- rhombohedral Sb2SeTe2 (space group R3m), point defect Te_i^{0}, 35-atom cell, μ_i = μ_i(pure element): revPBE (remark: doubtful: it includes the strain energy of another functional's geometry) defect formation enthalpy ΔH_f 3.30 eV
- monoclinic Ge3SSeTe (space group Cm), (010)-oriented surface, 6.0 Å thin film: HSE06@PBE computed E_gap 1.06 eV
- tetragonal ZrTa2 (space group I4/mmm): PET-MAD-S 1.6 (machine-learned potential) enthalpy of formation 0.08 eV per atom
- orthorhombic tantala (Ta2O5) (space group Cmmm), point defect N_O (site 2 of 3), with 5% nitrogen: DFT-PBE unit-cell edge length a 3.890 Å, b-axis lattice constant 13.15 Å, c lattice constant 3.894 Å, mean dopant-site bond length (CN = 3) 2.091 Å, relative change in mean atomic volume 0.564 %
- SnSi4C5 (space group P3m1), B substituting for C (site 3 of 5), 1 in 20: DFT-PBEsol (remark: doubtful) substitutional energy 1.70 eV
- ZrSi2-type hafnium disilicide, (001)-oriented surface, 9.1 Å thin film: DFT-PBEsol DOS within ~0.2 eV of E_F 0.340 states/eV per atom
- hexagonal BiPd (space group P63/mmc): DFT-PBEsol volume 22.1 Å3/atom [measured: volume = 22.04 Å³/atom (diffraction)]
- hexagonal trititanium aluminide (Ti3Al) (space group P63/mmc), point defect In_Al, 1/6 substitution: DFT-r2SCAN substitutional energy 0.55 eV
- trigonal InGaPSb (space group P3m1), (11-20)-oriented surface, 8.4 Å thin film: DFT (LDA) (remark: doubtful: it includes the strain energy of another functional's geometry) surface formation energy 0.39 J/m^2
- rhombohedral AuGaPAs (space group R3m), (11-20)-oriented surface, 7.8 Å thin film: DFT-PBEsol ionization potential (IP) 4.72 eV
- PdNi (space group Pmmn): PET-OMat-S (machine-learned potential) (remark: without LO-TO splitting) ω_max(Γ) 234 cm^-1
- monoclinic ordered MgCl0.5Br1.5 (space group P2/m): PBE+D3(BJ) enthalpy of formation -1.80 eV per atom